Simulation summary

GGA-PBE predicts that AuCuSn2 [P3m1] has a unit cell dimension a of 4.311 Å, a c of 16.03 Å, a volumetric mass density of 9.613 g/cm3 and an average nearest-neighbor distance ⟨d_NN⟩ of 2.694 Å. LAK gives SrPbHf2O6 [P4/mmm] (remark: doubtful: it includes the strain energy of another functional's geometry) an enthalpy of formation of -3.32 eV per atom. rev-vdW-DF2 gives Pb4SSe3 [Pmm2] (starting from the Pm structure) a V/N of 28.7 Å³ per atom. GGA-PBEsol predicts that Fe2CoPd [P4/mmm] has a volumetric mass density of 9.530 g/cm3, an average nearest-neighbor distance ⟨d_NN⟩ of 2.562 Å, a unit cell dimension a of 3.680 Å, a c of 3.565 Å and a mean distance d_avg of the 12 nearest atoms from the Pd site of 2.575 Å. HSE predicts that Ba2TiSnO6 [P4/mmm] (-2.25% biaxial strain in the (001) plane) has a calculated bandgap of 4.46 eV. GGA-PBEsol predicts that C36 TiCo2 has a net magnetic moment μ of 0.17 μ_B/atom. GGA-PBE gives pyrite-type PtAs2 a bulk modulus of 136 GPa. Experiment gives PtAs2 (Pa-3) a bulk modulus of 224 GPa (cubic pyrite, powder, synchrotron X-ray diffraction in diamond anvil cell). MACE-MPA-0 (machine-learned potential) predicts that β-quartz GeO2 has a relative energy vs. the Pccn polymorph of 4.63 meV atom⁻¹. GGA-PBEsol predicts that ilmenite ZnSnO3 ((10-10) plane strained biaxially by -0.5%) has a strain energy of 0.512 meV atom⁻¹ and an average in-plane stress (tensile positive) of -1.180 GPa. PBE+U gives Li4Cr5O12 [P-3] a unit cell dimension a of 5.044 Å and a c of 9.241 Å. EAM (force field) gives Pd2Pt3 [I4/mmm] a softest optical mode frequency at q = 0 (negative if unstable) of 65.73 cm⁻¹. mBJ gives RbCuMnS2 [I-4m2] ((001) in-plane biaxial strain of -4.5%, no out-of-plane cell relaxation) a maximum local spin moment of 4.230 μB. PBEsol+D3(BJ) predicts that wurtzite ZnTe [P63mc] has a Hill shear modulus of 20.90 GPa, a VRH Young's modulus of 56.04 GPa, a single-crystal elastic constant C11 of 90.25 GPa, a single-crystal elastic constant C12 of 48.28 GPa and a single-crystal elastic constant C13 of 37.39 GPa. In the lab, ZnTe (F-43m) shows a shear modulus of 23.4 GPa. In the lab, ZnTe (zincblende, F-43m) shows a Young's modulus of 64 GPa (isotropic polycrystal average). AM05 predicts that Pd3Ni5 [Pm] ((001) plane strained biaxially by -1.2%) has a mean density of states in a window of roughly ±0.2 eV centred on E_F of 1.933 states/eV per atom, a spin polarisation of the electronic states near the Fermi level of -78.74 % and a maximum local spin moment of 0.751 μB. PET-OMat-S (machine-learned potential) gives Hf2VN3 [I4/mmm] a single-crystal elastic constant C44 of 85.81 GPa, a ν_H of 0.276, a polycrystalline longitudinal sound velocity of 6.079 km/s, a speed of sound (shear waves, polycrystal) of 3.382 km/s and a Debye characteristic temperature from elastic data of 504.7 K. r²SCAN gives L11 NiCu [R-3m] an enthalpy of formation of 0.04 eV per atom. vdW-DF2 predicts that W6PtAl [Pm-3] has a mean density of states in a window of roughly ±0.2 eV centred on E_F of 0.453 states/eV per atom. GGA-PBEsol predicts that an isolated sheet of LuNbSe6 has a mean density of states in a window of roughly ±0.2 eV centred on E_F of 0.250 states/eV per atom. PET-OMat-S (machine-learned potential) gives TiTaRu2 [P2/m] (remark: without LO-TO splitting) a highest phonon wavenumber at q = 0 (without LO–TO splitting) of 262 cm⁻¹. AM05 predicts that In2GaBAs4 [I-4] has a harmonic average of the effective mass of holes over crystal directions of 0.100 m₀. LDA predicts that FeMn2Ni [P4/mmm] has a softest optical mode frequency at q = 0 (negative if unstable) of -68.19 cm⁻¹. GGA-PBE gives W3MoO12 [Pmm2] ((001) plane strained biaxially by +0.8%) a calculated E_g^dir of 0.272 eV. SevenNet-0 (machine-learned potential) predicts that HfGeN2 [P4/mmm] has an enthalpy of formation of -0.54 eV per atom. PET-OMat-S (machine-learned potential) gives Cd2SSe [P-4m2] (uniaxial strain ε = -2% along [100]) a V/N of 27.8 Å³ per atom. r²SCAN gives InPb [C2/m] a mean density of states in a window of roughly ±0.2 eV centred on E_F of 0.435 states/eV per atom and a Fermi-surface average of v_F of 11.27 10⁵ m/s. PBE+D3(BJ) predicts that Ag6O2ClBr [P4/mmm] (remark: doubtful) has a mean density of states in a window of roughly ±0.2 eV centred on E_F of 0.151 states/eV per atom. MACE-MPA-0 (machine-learned potential) gives ScGaAl2P4 [P4/mmm] ((001) plane strained biaxially by +2%) a strain energy of 8.553 meV atom⁻¹ and an average in-plane stress (tensile positive) of 3.740 GPa. GGA-PBEsol predicts that matlockite PbFCl has a unit cell dimension a of 4.061 Å, a c of 7.186 Å, a volumetric mass density of 7.331 g/cm3 and an average nearest-neighbor distance ⟨d_NN⟩ of 2.698 Å. In the lab, PbFCl (P4/nmm) shows a = 4.106, c = 7.23 Å (matlockite, 299 K, X-ray diffraction) and a density of 7.129 g/cm³ (matlockite). GGA-PBE gives ScCu2AlO4 [P-3m1] (on the lattice of ScCu2GaO4) (remark: without LO-TO splitting) a highest phonon wavenumber at q = 0 (without LO–TO splitting) of 697 cm⁻¹. GGA-PBE predicts that RuNiAl2 [P2_1] has a mean distance d_avg of the 13 nearest atoms from the Al site of 2.726 Å. rev-vdW-DF2 predicts that SiC [R3m] has an enthalpy of formation of 0.48 eV per atom. Experimentally, SiC (phase not stated) has a formation enthalpy of -67 kJ/mol (298 K). PET-OMat-S (machine-learned potential) predicts that TaNb4C5 [C2/m] has a V/N of 11.4 Å³ per atom.